Zr2NbWC4 (C2/m), -1.2% uniaxial strain parallel to [100]; GGA-PBEsol; volume per atom: 11 Å3/atom
AuInSeTe (P3m1), at 2 GPa; PET-OMat-S (machine-learned potential); volume per atom: 30 Å3/atom
2H delafossite copper(I) gallium oxide; GGA-PBE; volume per atom: 11 Å3/atom; vs lab value: CuGaO2 (R-3m): volume = 11.32 Å³/atom (diffraction)
LiMg2 (P6_3/mmc); MEAM (force field); volume per atom: 22 Å3/atom
In4P2BiSb (Cm); PET-MAD-S 1.6 (machine-learned potential); volume per atom: 31 Å3/atom
MnPd2Sb (P4/mmm), spin-unpolarized; GGA-PBE; volume per atom: 16 Å3/atom; vs lab value: MnPd2Sb (Fm-3m): volume = 16.48 Å³/atom (diffraction)
HgCdTe2 (P-4m2); PET-OMat-S+D3(BJ) (machine-learned potential); volume per atom: 35 Å3/atom
InCrO3 (R3c), biaxial ε∥ = +1%, (10-10) plane; MACE-MPA-0 (machine-learned potential); volume per atom: 12 Å3/atom